DFT results

hexagonal BN, under uniaxial strain of +2.4% in the [11-20] direction by GW (G0W0@PBE) → calculated smallest direct gap 5.028 eV [measured: BN (hexagonal (layered), P63/mmc): smallest direct gap 6.42 eV (film, 300 K, photocurrent excitation spectroscopy)]
KNbO3 (Pm-3m) by PBEsol → calculated smallest direct gap 2.100 eV
LuY2O4Cl (P4/mmm), at 9 GPa by HSE06@PBE → calculated smallest direct gap 3.384 eV
SnGeN2 (Ima2), [001], [100] shear strain component = +3.6% by HSE06@PBE → calculated smallest direct gap 2.034 eV
MgZn2O3 (Imm2), +2% uniaxial strain along [010], other dimensions held by PBE → calculated smallest direct gap 1.354 eV [measured: MgZn2O3 (alloy, P63mc): band gap 3.99 eV (film, optical transmission)]
MgGa2SiO6 (P-6m2), at 1.5 GPa by HSE03 → calculated smallest direct gap 1.877 eV
YGaN2 (P3m1) by PBEsol → calculated smallest direct gap 1.127 eV
InAl2Sb3 (I-4m2) by HSE06 → calculated smallest direct gap 1.490 eV
SrTiO3 (P63/mmc), +1% uniaxial strain along [1-100] by HSE06 → calculated smallest direct gap 3.341 eV [measured: unstrained SrTiO3 (cubic perovskite, Pm-3m): smallest direct gap 3.75 eV (Γ-Γ)]
MgZnGeSiO6 (R3) by LDA → calculated smallest direct gap 3.367 eV
BaSrHfZrO6 (Pmmm) by HSE06@PBE → calculated smallest direct gap 5.346 eV
SiGe5N8 (Pm) by HSE06 → calculated smallest direct gap 4.127 eV